Computed values

Task: estimate the HSEsol result for MgCd2Zn2S5 (magnesium cadmium zinc sulfide) [No. 44] (-0.5% biaxial strain in the (001) plane).
Answer: calculated band gap 2.71 eV

Task: estimate the HSE12s result for PbBrI [No. 166].
Answer: calculated band gap 2.74 eV

Q: What does MS0 give for AuInTe2 (gold indium telluride) [No. 1] (+0.8% biaxial strain in the (001) plane)?
A: The calculated band gap is 0.98 eV.

Q: What does PBEsol+D3 give for CuBSSe [No. 24]?
A: The calculated band gap is 1.45 eV.

Task: estimate the MN12-SX result for BiAgOSe [No. 129] (-3% biaxial strain in the (110) plane).
Answer: calculated band gap 1.13 eV
In the lab, unstrained BiAgOSe (P4/nmm) shows a band gap of 0.95 eV (powder, diffuse reflectance).

Q: What does GW (G0W0 from LDA) give for Ca2MgTe3 (calcium magnesium telluride) [No. 164]?
A: The calculated band gap is 2.76 eV.

Q: What does rVV10 give for intermetallic TiTaCu [No. 129] (at 9 GPa)?
A: The calculated band gap is 0.00 eV.

Q: What does HSE06 give for MoSi2-type Au2Al [I4/mmm] (+3% biaxial strain in the (110) plane, other dimensions held)?
A: The calculated band gap is 0.00 eV.
Experimentally, unstrained Au2Al (phase not stated) has a band gap of 0 eV (metallic, no gap).